{"formula": "FeRh3Al2", "sg": "P4/mmm", "case": "-0.8% biaxial strain in the (001) plane", "xc": "GGA-PBEsol", "magnetic moment [μB per atom]": 0.67}
{"formula": "Al5Mn2Mo", "sg": "I4/mmm, no. 139", "case": "ε = -4.5% along [100], all other strain components zero", "xc": "SCAN+rVV10", "magnetic moment [μB per atom]": 0.62}
{"formula": "PtNi7", "sg": "Cmmm", "case": "+2.4% biaxial strain in the (001) plane", "xc": "GGA-PBEsol", "magnetic moment [μB per atom]": 0.60}
{"formula": "EuCo2Sb2", "sg": "I4/mmm", "xc": "GGA-PBEsol", "magnetic moment [μB per atom]": 1.67}
{"formula": "MnW5", "sg": "Cmmm", "case": "spins ferromagnetic", "xc": "GGA-PBEsol", "magnetic moment [μB per atom]": 0.22}
{"formula": "Au5FePtRh", "sg": "Pmm2, no. 25", "xc": "GGA-PBEsol", "magnetic moment [μB per atom]": 0.53}
{"formula": "PuRu2Si2", "sg": "Fmmm, no. 69", "case": "(001) in-plane biaxial strain of +3.6%", "xc": "LDA", "remark": "not the ground state", "magnetic moment [μB per atom]": 0.00}
{"formula": "CdU", "sg": "P4/mmm, no. 123", "xc": "HSE", "remark": "doubtful: it relaxed to a cell whose proportions differ from the given one's by over 8%", "magnetic moment [μB per atom]": 1.58}
{"formula": "Rh", "sg": "Im-3m, no. 229", "xc": "LDA", "remark": "doubtful", "magnetic moment [μB per atom]": 0.35}
{"formula": "Ca3Cl2Fe2O4", "sg": "I4/mmm, no. 139", "case": "in the Sr3Fe2O4Cl2 lattice", "xc": "HSE", "magnetic moment [μB per atom]": 0.73}
{"formula": "CoAu2Ni2", "sg": "I4mm", "case": "on the lattice of CoPd2Ni2", "xc": "r²SCAN", "magnetic moment [μB per atom]": 0.54}
{"formula": "InMg2MoO6", "sg": "R3, no. 146", "case": "(0001) in-plane biaxial strain of -1%", "xc": "SCAN", "magnetic moment [μB per atom]": 0.10}
{"formula": "Ca2O4Ru", "sg": "Cmce, no. 64", "xc": "HSE", "magnetic moment [μB per atom]": 0.29}
{"formula": "InMn2Pd4Sn", "sg": "R-3m, no. 166", "case": "alternating spin-up and spin-down (0001) planes", "xc": "BEEF-vdW", "magnetic moment [μB per atom]": 0.00}
{"formula": "Fe2AlB2", "sg": "Cmmm", "case": "+2.4% uniaxial strain along [100]", "experimental value": "Fe2AlB2 (Cmmm): net moment = 0.48 μB/atom (at 2 K, by magnetometry, on a single crystal)", "xc": "MS-PBEl", "magnetic moment [μB per atom]": 0.57}
{"formula": "Cl12OsS2", "sg": "C2/m, no. 12", "xc": "r2SCAN+rVV10", "magnetic moment [μB per atom]": 0.13}
{"formula": "KMoO6Os", "sg": "P312, no. 149", "xc": "LDA", "magnetic moment [μB per atom]": 0.17}
{"formula": "Co2Pt5Sn", "sg": "I4/mmm, no. 139", "xc": "WC", "magnetic moment [μB per atom]": 0.59}
{"formula": "Fe8MnNiPt2", "sg": "Pmm2, no. 25", "xc": "GGA-PBEsol", "remark": "doubtful", "magnetic moment [μB per atom]": 1.28}
{"formula": "Al3Co2Cu2", "sg": "I4mm, no. 107", "xc": "optB88-vdW", "magnetic moment [μB per atom]": 0.06}
{"formula": "BrCs2F6Fe", "sg": "I4/mmm, no. 139", "case": "-1.2% [110] uniaxial strain", "xc": "rMS-RPBEl", "magnetic moment [μB per atom]": 0.30}
{"formula": "CCrNTi3", "sg": "Amm2, no. 38", "case": "in the Ti3MoCN lattice", "xc": "vdW-DF2", "magnetic moment [μB per atom]": 0.08}
{"formula": "Fe3Si2", "sg": "R-3m, no. 166", "case": "(0001) in-plane biaxial strain of -2.25%", "xc": "GGA-PBEsol", "magnetic moment [μB per atom]": 0.92}
{"formula": "CoPd5", "sg": "Cmmm, no. 65", "xc": "optB88-vdW+SOC", "magnetic moment [μB per atom]": 0.61}
{"formula": "corundum-type O3V2", "case": "(11-20) in-plane biaxial strain of +0.5%", "xc": "r²SCAN", "magnetic moment [μB per atom]": 0.80}
{"formula": "Ca3FeNb2O9", "sg": "P-3m1, no. 164", "xc": "HSE", "magnetic moment [μB per atom]": 0.27}
{"formula": "Ti2FeIr", "sg": "P4/mmm", "xc": "vdW-DF2", "magnetic moment [μB per atom]": 0.15}
{"formula": "KFeO3", "sg": "Pm-3m", "case": "spins up-up-down", "xc": "mBEEF", "magnetic moment [μB per atom]": 0.40}
{"formula": "F6MnTi", "sg": "Fm-3m, no. 225", "case": "(111) in-plane biaxial strain of -1.5%", "xc": "LDA", "magnetic moment [μB per atom]": 0.62}
{"formula": "Ru2IrCo3Ni2", "sg": "Pmmm", "case": "+1.5% biaxial strain in the (001) plane", "xc": "OFR2", "magnetic moment [μB per atom]": 0.80}
{"formula": "HfNiO6Sr2", "sg": "P4/mmm, no. 123", "case": "(110) in-plane biaxial strain of -1.5%", "xc": "GGA-PBEsol", "magnetic moment [μB per atom]": 0.01}
{"formula": "InO6V2", "sg": "C2/m, no. 12", "xc": "HSE", "magnetic moment [μB per atom]": 0.11}